DFT results

CoAg2Sn2 [P-6m2], (11-20) surface, 6.6 Å film by PBE -> work function Φ 4.42 eV
LiNbO3-type LiTaO3 by PBE -> static dielectric constant 43.4 [lab value: static permittivity = 43 (trigonal, single crystal)]
α-NbPd3, (100) surface plane, 5.8 Å film by PBE -> work function Φ 4.55 eV
ZrTi2N3 [No. 164], (10-10) surface plane, 8.0 Å film by r²SCAN -> average distance from each atom to its closest neighbor 2.031 Å, slab thickness between the outermost nuclei 6.813 Å, minimum atomic pair distance r_min 1.947 Å
TiHfCN [R-3m], neutral C vacancy, 32-atom cell by PBEsol -> electronic density of states near the Fermi level (within about 0.4 eV) 0.316 states/eV per atom
Zr2Zn [I4/mmm] by LDA (remark: doubtful: it includes the strain energy of another functional's geometry) -> formation energy per atom -0.15 eV per atom
CdBiS2Cl [No. 62], (001) surface plane, 18.8 Å film by HSE06@PBE -> E_vac − E_VBM 5.61 eV
GeSi3O8 [No. 65], aluminum at the silicon position (site 2 of 2), 1 in 6 by revPBE+D3(BJ) -> calculated largest gap near E_F 3.869 eV, calculated highest occupied to lowest unoccupied eigenvalue gap 0.000 eV
NaFeF3 [No. 63], (110) surface plane, 9.0 Å film by r2SCAN+rVV10 (remark: doubtful: differences from other cells or methods may come from unequal k-meshes, smearings or other settings) -> largest single-site spin moment (m_max) 3.471 μB
B2 RuAl [Pm-3m], (110) surface, 8.5 Å film by PBE+SOC -> electronic density of states near the Fermi level (within about 0.2 eV) 0.877 states/eV per atom
In3NPAs [P3m1] by LDA -> electronic density of states near the Fermi level (within about 0.4 eV) 0.113 states/eV per atom
1T-HfS2 [P-3m1], under -1% of biaxial strain in the (0001) plane by HSE06 -> calculated largest gap near E_F 1.553 eV, calculated highest occupied to lowest unoccupied eigenvalue gap 1.553 eV [lab value: unstrained HfS2 (CdI2-type layered hexagonal, P-3m1): band gap = 2.01 eV (single crystal, 300 K, optical absorption)]
WTeSe [No. 12], two-dimensional (2D) nanosheet, 2 layers by PBE+D3(BJ) -> conduction-band effective mass 0.49 m_e
Bi3SbTe6 [No. 6], two-dimensional (2D) nanosheet, 2 layers by LDA (VWN) -> calculated energy gap 0.46 eV
K3AuGe4 [No. 59] by optB88-vdW (remark: doubtful: it includes the strain energy of another functional's geometry) -> formation energy per atom -0.30 eV per atom
Sn12Si7Ge [No. 6] by PET-OMat-S (machine-learned potential) -> highest Γ-point phonon frequency of the simulation cell 424.8 cm⁻¹, mixing energy relative to Sn3Ge2 and Sn3Si2 in the Cm structure 3.158 meV atom⁻¹
Sn2Ge5C [No. 6] by AM05 -> formation energy per atom 0.54 eV per atom
zinc-blende AlSb, (110) surface plane, 4.4 Å film by HSE06@PBE -> electron affinity 3.44 eV [lab value: electron affinity = 3.6 eV ((110) face, photoelectric threshold minus the band gap)]
FePd [No. 166], (11-20) surface plane, 8.0 Å film by PBEsol -> surface energy γ 2.02 J m-2
Cd4S3Se [No. 215], antimony at the sulfur position, 1 in 12 by PBE (remark: doubtful: the moment doesn't fit the electron count, so bands are partly filled on this k-mesh) -> net spin magnetic moment per cell 0.556 μB, largest single-site spin moment (m_max) 0.112 μB
YScInN3 [No. 156], neutral scandium-on-indium antisite defect, 24-atom cell by HSE06 -> calculated largest gap near E_F 1.984 eV, calculated highest occupied to lowest unoccupied eigenvalue gap 1.984 eV
L12 PtNi3, (111) surface plane, 4.2 Å film by PBE -> work function Φ 5.18 eV
IrCo3Si4 [R3], Pt substituting for Ir, 1 in 4 by r²SCAN (remark: doubtful: it includes the strain energy of another functional's geometry) -> substitution energy 0.60 eV
B2 NiAl, (110) surface plane, 18.4 Å film by PBEsol (remark: doubtful: it includes the strain energy of another functional's geometry) -> surface energy γ 1.86 J m-2
In2Te5 [Cmc21], sheet, 2 layers by r2SCAN+D3(BJ) -> electron affinity 3.98 eV
In4P2AsSb [No. 111], tellurium at the antimony position, 1 in 4 by PBEsol -> calculated highest occupied to lowest unoccupied eigenvalue gap 0.000 eV
Cd3CoS4 [No. 38] by PBE -> largest single-site spin moment (m_max) 2.340 μB
VMoN2 [P-3m1] by r²SCAN -> electronic density of states near the Fermi level (within about 0.4 eV) 0.457 states/eV per atom
WC-type TaC, titanium at the tantalum position, 1 in 18 by LDA -> electronic density of states near the Fermi level (within about 0.4 eV) 0.723 states/eV per atom
FeCoNi [No. 107] by PET-OMat-S (machine-learned potential) -> formation energy per atom -0.01 eV per atom
MnP-type CrP [Pnma], (001) surface, 5.9 Å film by LDA (remark: doubtful: it includes the strain energy of another functional's geometry) -> surface energy γ 2.93 J m-2
Li3Bi [No. 194], (10-10) surface plane, 8.3 Å film by PBEsol -> electron affinity 3.59 eV